First-principles data

Formula, Space group, System, Method, Remark, Result, lab value
Ti4Ni2O, Fd-3m, -, PBEsol+DMFT, -, largest lasting moment of a d shell in the paramagnet 0.358 μB; largest instantaneous moment of a d shell 1.658 μB, -
ZrTi2Pt3Si3, P3m1, "As substituting for Si (site 1 of 3), 1 in 12", PET-OMat-S (machine-learned potential), -, substitution energy 0.49 eV, -
orthorhombic Al3Cu2NiHf2Sc, "Amm2, orthorhombic", "(010)-oriented surface, 5.6 Å thick film", r²SCAN, -, surface energy 2.29 J/m2, -
hexagonal Sn2In3RhSc3, "P-62m, hexagonal", "(10-10)-oriented surface, 12.7 Å thick film", HSE, -, density of states within about 0.2 eV of the Fermi level 0.358 states/eV per atom, -
permingeatite (Cu3SbSe4), -, "Te_Sb, 1 out of 4", vdW-DF-cx, doubtful: it includes the strain energy of another functional's geometry, substitution energy 0.87 eV, -
cubic ZnIr2Hf, "Fm-3m, cubic", "neutral V_Hf, 32-atom supercell, elemental reference states", r²SCAN, -, defect formation energy 5.41 eV, -
AgCu19, P-1, "Li substituting for Cu (site 9 of 10), 1 in 38", HSE, -, density of states within about 0.4 eV of the Fermi level 0.229 states/eV per atom, -
tetragonal ordered Mg0.8Zn0.2In, "P4/mmm, tetragonal", "(110)-oriented surface, 8.9 Å thick film", PET-OMat-S (machine-learned potential), -, surface energy 0.45 J/m2, -
rhombohedral BiCsSSe, "R3m, rhombohedral", -, TASK, -, calculated band gap 2.09 eV, -
rhombohedral Pd4Mg3Sb, "R-3m, rhombohedral", -, HSE03, -, density of states within about 0.4 eV of the Fermi level 0.239 states/eV per atom, -
cubic SnInZn, "F-43m, cubic", -, r2SCAN+rVV10, doubtful, density of states within about 0.2 eV of the Fermi level 0.449 states/eV per atom; mean Fermi velocity 11.66 10⁵ m/s, -
monoclinic Rh6Mg5P, "C2/m, monoclinic", "Fe_Rh (13-fold site), 1 out of 12", GGA-PBEsol, -, density of states within about 0.4 eV of the Fermi level 0.405 states/eV per atom; spin polarisation near the Fermi level -30.03 %; net spin moment of the cell 3.278 μB; largest spin moment on one atom 2.857 μB, -
GaMo2C MAX phase, "P63/mmc, hexagonal", "(10-10)-oriented surface, 5.3 Å thick film", HSE, -, calculated band gap 0.00 eV, "bulk GaMo2C (P63/mmc): band gap 0 eV (a metal, no gap)"
orthorhombic PdTa5, "Cmmm, orthorhombic", "(100)-oriented surface, 9.2 Å thick film", GGA-PBEsol, -, density of states within about 0.2 eV of the Fermi level 1.100 states/eV per atom, -
monoclinic SnPbSTe, "Cm, monoclinic", "(010)-oriented surface, 10.7 Å thick film", HSE, -, surface energy 0.27 J/m2, -
tetragonal ordered ZnS0.25Te0.75, "I-42m, tetragonal", "(100)-oriented surface, 14.7 Å thick film", SOGGA, doubtful: the result may owe much to the strain of another method's geometry, calculated band gap 0.97 eV, -